rock-salt HfN (Fm-3m), +0.8% uniaxial strain along [111] by CHGNet 0.3.0 (machine-learned potential) -> V/N 11.7 Å^3/atom; vs measured: unstrained HfN (Fm-3m): volume = 11.53 Å³/atom (diffraction)